Within DFT (r2SCAN), Ta$_6$Li$_5$Se$_{12}$ (Pnnm, no. 58) is found to have a volume of 19 Å³ per atom. Mn2Be6Si (P-3m1) was studied in DFT (r2SCAN), where its volume equals 9 Å³ per atom. The (10-11) surface of SiB6CP6 (R3m) was studied in r²SCAN+rVV10 (remark: may be polar), where its surface energy equals 2.6 J/m². TcW$_7$Lu$_{15}$PbO$_{48}$ (P1, no. 1) was studied in HSEsol, where its calculated band gap equals 1.9 eV. In$_8$Ir$_3$Ni$_6$CsSb$_2$ (R$\bar{3}$m, no. 166) was studied in r²SCAN+rVV10, where its volume equals 20 Å³ per atom. NaAlS2 (I-42d) was studied in DFT (r2SCAN), where its hole self-trapping energy equals 0.45 eV and its depth of the self-trapped hole's level equals 1.65 eV. A neutral O vacancy in Mg2GeO4 (P4122) was studied in r²SCAN with the RPA's correction, where its energy of a vacancy of O with the RPA's correction equals 5.97 eV. Within r²SCAN+rVV10, ZnBiO$_2$Cl (P2$_1$/m, no. 11) is found to have a density of 6.41 g/cm³ and a cohesive energy of 3.74 eV/atom. Within DFT (r2SCAN), Y3TaS7 (P63mc) is found to have a calculated band gap of 1.9 eV. Within DFT (r2SCAN), AlTi$_3$B$_4$ (P6$_3$/mmc, no. 194) is found to have a bulk modulus of 191 GPa. Within r²SCAN+rVV10, Hg(HF)F$_2$·H$_2$O (C2/m, no. 12) is found to have an energy of formation of -1.4 eV per atom. The (101) face of Cu$_{27}$Se$_{16}$ (Pm, no. 6) was studied in DFT (r2SCAN), where its surface energy equals 0.3 J/m². Within DFT (r2SCAN), Cu6PtO8 (C2/m) is found to have a shear modulus of 27 GPa and a Young's modulus of 72 GPa. Within DFT (r2SCAN), Al$_4$GaRu$_4$Ge (Pmma, no. 51) is found to have an energy of formation of -0.6 eV per atom. NaMg$_6$AlGe$_3$O$_{14}$HF (P$\bar{1}$, no. 2) was studied in DFT (r2SCAN), where its shear modulus equals 42 GPa and its Young's modulus equals 106 GPa. The (10$\bar{1}$1) face of IrPt$_7$O$_{15}$F (P3$_2$, no. 145) was studied in DFT (r2SCAN), where its surface energy equals 1.5 J/m². Within r²SCAN+U, chromium tantalate (CrTaO$_4$) (I4$_1$md, no. 109) is found to have a calculated band gap of 2.6 eV. When CrTaO4 (alloy, P42/mnm) is measured, the band gap is 2.82 eV (UV-vis diffuse reflectance). Au$_2$SiO$_3$ (P4$_1$, no. 76) was studied in hybrid DFT (HSE06), where its energy of formation equals -1.3 eV per atom. Mg4HfO6 (C2) was studied in hybrid DFT (HSE06), where its calculated least direct gap equals 6.66 eV and its calculated band gap with spin-orbit coupling equals 6.64 eV. Hg2Pt3S8 (R-3m) was studied in DFT (r2SCAN), where its energy of formation equals -0.3 eV per atom. The (120) face of Ga$_{19}$Ca$_5$Si (I4, no. 79) was studied in DFT (r2SCAN), where its work function equals 4.0 eV. Within r²SCAN+rVV10, a neutral tellurium vacancy (VTe) in HgBa$_3$Te$_3$ (P4/nmm, no. 129) is found to have a change of the net moment by a vacancy of 0.09 μB. The (100) face of Sn$_2$Zr$_6$C (P2$_1$/c, no. 14) was studied in DFT (r2SCAN), where its work function equals 3.7 eV. Pb2WO5 (C2/m) was studied in hybrid DFT (HSE06), where its calculated least direct gap equals 4.29 eV and its calculated band gap with spin-orbit coupling equals 3.88 eV. In the lab, it shows a band gap of 3.9 eV (powder, UV/Vis reflectance absorption edge). In the lab, Pb2WO5 (C2/c) shows a band gap of 3.4 eV (powder, UV/Vis reflectance edge). Within DFT (r2SCAN), AgPt$_3$ (R$\bar{3}$m, no. 166) is found to have an energy of formation of 0.0 eV per atom. In$_2$SiO$_5$ (P$\bar{1}$, no. 2) was studied in DFT (r2SCAN), where its energy of formation equals -2.3 eV per atom. CaAgHgScO4 (P2/m) was studied in DFT (r2SCAN), where its shear modulus equals 29 GPa and its Young's modulus equals 81 GPa. Within DFT (r2SCAN), Cu$_{21}$IrRh$_6$Mg$_{14}$ (R$\bar{3}$, no. 148) is found to have an energy of formation of -0.2 eV per atom. Within hybrid DFT (HSE06), V$_2$CrBeB$_2$O$_{12}$ (C2, no. 5) is found to have a calculated band gap of 3.4 eV. Within RPBE, the (211) face of cubic tetranickel nitride is found to have a surface energy of 1.5 J/m². Within DFT (r2SCAN), the (010) face of CdMgS$_2$ (Pna2$_1$, no. 33) is found to have a surface energy of 0.5 J/m². Nb$_8$LiO$_{11}$ (P$\bar{3}$m1, no. 164) was studied in DFT (r2SCAN), where its volume equals 13 Å³ per atom.